Simulation summary

Calculations on BaHfAl4 [F-43m] ((111)-plane biaxial strain: -1%) with MACE-MPA-0 (machine-learned potential) yield a volume of 20.5 Å³ per atom.
With DFT (PBEsol), we obtain for Na6ZnS4 [P63mc] a volume of 21.2 Å³ per atom.
With DFT (r2SCAN), we obtain for Ti2CN [Cmmm] a volume of 9.8 Å³ per atom.
With PBE+D3, we obtain for CdSiN2 [R3m] a volume of 12.3 Å³ per atom.
With SevenNet-0 (machine-learned potential), we obtain for MnFeCo3Ni3 [P-4m2] (+2% biaxial strain in the (001) plane) a volume of 11.1 Å³ per atom.
With CHGNet 0.3.0 (machine-learned potential), we obtain for LuAuSn [F-43m] a volume of 24.5 Å³ per atom. In experiments on it, the volume is 23.58 Å³/atom (diffraction).
Calculations on Mg3P2 [P-3m1] ((0001)-plane biaxial strain: +1%) with DFT (PBEsol) yield a volume of 19.5 Å³ per atom. When unstrained Mg3P2 (Pn-3m) is measured, the volume is 20.75 Å³/atom (diffraction).
With DFT (PBEsol), we obtain for GeFe2O4 [Fd-3m] (+1.5% biaxial strain in the (111) plane) a volume of 10.5 Å³ per atom. In experiments on unstrained GeFe2O4 (Fd-3m), the volume is 10.63 Å³/atom (diffraction).
With WC, we obtain for Cs4HFI2 [Cmmm] a volume of 39.3 Å³ per atom.
Calculations on In2GaNAs2 [Imm2] with DFT (PBEsol) yield a volume of 21.5 Å³ per atom.
With RPBE, we obtain for TiPb2O6 [C222] a volume of 24.8 Å³ per atom.
With DFT (PBEsol), we obtain for MnCo8Ni [P3m1] (remark: doubtful) a volume of 10.3 Å³ per atom.
Calculations on rock-salt NaBr [Fm-3m] with AM05 yield a volume of 27.0 Å³ per atom. When it is measured, the volume is 26.65 Å³/atom (305 K, diffraction).
Calculations on IrCoGeSi [P21] (ε_[100] = +0.75%, uniaxial) with DFT (PBE) yield a volume of 13.3 Å³ per atom.
Calculations on Fe5Co4Pd [P4/mmm] ((001)-plane biaxial strain: +2%) with DFT (PBE) yield a volume of 12.1 Å³ per atom.
With DFT (PBEsol), we obtain for EuPtBi [P-6m2] (under 2 GPa) a volume of 23.5 Å³ per atom.
With SevenNet-0 (machine-learned potential), we obtain for Sr2HfTiO6 [Amm2] (-2% biaxial strain in the (001) plane) a volume of 13.1 Å³ per atom.
Calculations on MnMoN2 [P-6m2] ((11-20)-plane biaxial strain: +1%) with SevenNet-l3i5 (machine-learned potential) yield a volume of 9.6 Å³ per atom.
With DFT (PBEsol), we obtain for ZnSnAsSb [R3m] a volume of 27.7 Å³ per atom.
Calculations on IrCo2Ni [Pmm2] with PET-OMat-S (machine-learned potential) yield a volume of 11.9 Å³ per atom.
With DFT (PBE), we obtain for simple cubic Si (under 10 GPa) a volume of 15.0 Å³ per atom. When Si (Fd-3m) at ambient pressure is measured, the volume is 20.02 Å³/atom (diffraction).
With DFT (LDA), we obtain for ordered Sc0.75Al0.25N [Imm2] a volume of 12.1 Å³ per atom.
With PET-MAD-S 1.6 (machine-learned potential), we obtain for Nb5C2N3 [R-3m] a volume of 11.2 Å³ per atom.
Calculations on Mo2PtNi [Pmmm] with vdW-DF-cx yield a volume of 14.0 Å³ per atom.
With PET-MAD-S 1.6 (machine-learned potential), we obtain for LiBaGaF6 [P312] a volume of 14.5 Å³ per atom.
Calculations on NiSi2 [I4/mcm] with MACE-MPA-0 (machine-learned potential) yield a volume of 12.6 Å³ per atom. Experimentally, NiSi2 (Fm-3m) has a volume of 13.17 Å³/atom (diffraction).
Calculations on CdHgSSe [R3m] ((0001)-plane biaxial strain: -2%) with SCAN yield a volume of 26.5 Å³ per atom.
With PET-OMat-S (machine-learned potential), we obtain for CsGaS2-mC16 (ε_[010] = -0.5%, uniaxial) a volume of 33.0 Å³ per atom. When unstrained CsGaS2 (C2/c) is measured, the volume is 30.83 Å³/atom (diffraction).
Calculations on Mn [Im-3m] with DFT (r2SCAN) yield a volume of 10.8 Å³ per atom. Experimentally, Mn (I-43m) has a volume of 12.21 Å³/atom (298 K, diffraction).
Calculations on GaAlNP [P3m1] ((0001)-plane biaxial strain: +2%) with DFT (PBEsol) yield a volume of 15.5 Å³ per atom.
Calculations on ordered Ge0.5Si0.5O2 [Ima2] (under 3 GPa) with PET-OMat-S (machine-learned potential) yield a volume of 16.1 Å³ per atom.
Calculations on ordered Ba0.5Ca0.5Sb2 [Pm] ((001)-plane biaxial strain: -0.8%) with PET-OMat-S (machine-learned potential) yield a volume of 32.7 Å³ per atom.